Calculated properties

r2SCAN+rVV10 gives ordered In0.5Ga1.5S3 (P1, #1) a formation energy from the elements of -0.80 eV per atom.

r2SCAN+rVV10 predicts that Y2PtP2S (P21/m) has a formation energy from the elements of -1.53 eV per atom.

DFT-r2SCAN predicts that beryllium nitride (Be3N2) (R-3m, #166) has a theoretical direct band gap of 4.16 eV. In the lab, Be3N2 (Ia-3) shows a band gap of 3.8 eV (film, ellipsometry).

DFT-r2SCAN predicts that BaHfSnTe5 (C2/m) has a crystallographic density Dx of 5.80 g cm⁻³, a formation energy ΔEcp relative to the most competing phases of 132 meV atom⁻¹ and a cohesive energy Ec of 3.73 eV per atom.

DFT-r2SCAN gives indium tantalum nitride (InTaN) (P-3m1, #164) a V/N of 17.0 Å^3/atom.

r2SCAN+rVV10 predicts that BiInTeSe (R-3m, #166) has a crystallographic density Dx of 7.26 g cm⁻³, a formation energy ΔEcp relative to the most competing phases of 90 meV atom⁻¹, a cohesive energy Ec of 2.95 eV per atom and a total DOS at the Fermi energy of 0.03 per eV per atom.

DFT-r2SCAN predicts that Rb3Ba7Ni5Ir5O30 (R3m, #160) has a largest local moment of 1.76 μB, a spontaneous magnetization of 0.00 T and a ferromagnetic stabilization energy relative to the lowest competing magnetic order of -30 meV per magnetic atom.

DFT-r2SCAN gives Ag2MgSiS4 (I-42m, #121) a V/N of 21.7 Å^3/atom.

r2SCAN+rVV10 predicts that VMoS4F (P1) (remark: the magnetic order is undecided) has a magnetic moment per atom of 0.14 μ_B/atom.

DFT-r2SCAN predicts that a (013)-oriented surface of WNiBe intermetallic (Pnma, #62) (no spin) has a surface energy of 3.58 J/m^2.

DFT-r2SCAN gives zinc beryllium oxide (Zn2BeO3) (P6_3mc, #186) a V/N of 9.9 Å^3/atom.

DFT-r2SCAN gives a (11-21)-oriented surface of ThNi2Al3 intermetallic (P6/mmm, #191) (no spin) a work function of 3.99 eV.

DFT-r2SCAN predicts that Ca8La12Fe8AgC12Sb7 (Fm-3m, #225) has a V/N of 21.7 Å^3/atom.

DFT-r2SCAN gives manganese tungsten oxide (Mn2W2O9) (C2/c, #15) a V/N of 10.8 Å^3/atom.

DFT-r2SCAN gives yttrium scandium aluminum oxide (YScAl2O6) (Pmc2_1, #26) a theoretical band-gap energy of 4.92 eV.

DFT-r2SCAN predicts that Cr2CN (C2/m) has a largest local moment of 2.07 μB, a spontaneous magnetization of 0.00 T, a magnitude of the spin polarisation P at the Fermi energy of 0.00 % and a ferromagnetic stabilization energy relative to the lowest competing magnetic order of -75.7 meV per magnetic atom.